DFT results

crystal  space group  case  theory  volume [Å³/atom]  experiment
ordered Ga$_{0.5}$Al$_{0.5}$P  Cm  +0.8% equibiaxial strain in (001)  PET-MAD-S 1.6 (machine-learned potential)  20.6  -
cubic perovskite BaNbO$_3$  -  -  PBEsol  13.6  volume = 13.18 Å³/atom (diffraction)
cassiterite (O$_2$Sn)  -  +1.2% equibiaxial strain in (110)  PBE  13.1  unstrained O2Sn (P42/mnm): volume = 11.91 Å³/atom (diffraction)
S$_4$Tl$_2$ZnZr  C2/m  +2% equibiaxial strain in (001)  PBE  24.2  -
AgLiP$_2$S$_6$  C2  -  PBEsol  20.2  -
Ce$_2$O$_6$Zr  I4/mmm  -  CHGNet 0.3.0 (machine-learned potential)  12.8  -
CoFe$_6$Mn  P4/mmm  P4/mmm ordered phase, 100% dissimilar pairs  PBE  11.4  -
ordered Cs$_{0.5}$K$_{0.5}$Cl  R$\bar{3}$m  -0.5% equibiaxial strain in (0001)  SevenNet-0+D3(BJ) (machine-learned potential)  36.1  -
rutile-type F$_2$Fe  -  [001] axis strained uniaxially by +0.5%  SevenNet-0 (machine-learned potential)  12.8  unstrained F2Fe (P42/mnm): volume = 12.16 Å³/atom (diffraction)
ordered Sn$_{0.4}$Si$_{0.6}$  C2/m  -  PBEsol  25.1  -
MgO$_3$Zn$_2$  P3m1  -  PBE  12.4  -
MgCd2ZnS4  P3m1  +1.5% biaxial strain in the (0001) plane  PET-OMAD-S (machine-learned potential)  23.2  -